Task: estimate the r2SCAN+U result for MnCrI5 [I-4, no. 82].
Answer: formation energy from the elements -0.54 eV per atom

Q: What does DFT (PBE) give for octalithium stannate [R-3, no. 148]?
A: The formation energy from the elements is -1.87 eV per atom.

Q: What does DFT (PBEsol) give for LiF [Fm-3m] (compare: elements)?
A: The PBEsol equilibrium volume is 8.04 Å³ per atom and the energy of formation ΔE_f (GGA-PBEsol) is -2.956 eV per atom.
In the lab, it shows a volume of 8.17 Å³/atom (diffraction) and a formation enthalpy of -616 kJ/mol (298 K).

Task: estimate the r2SCAN+U result for Li2CoO3 [C2/m, no. 12].
Answer: formation energy from the elements -1.50 eV per atom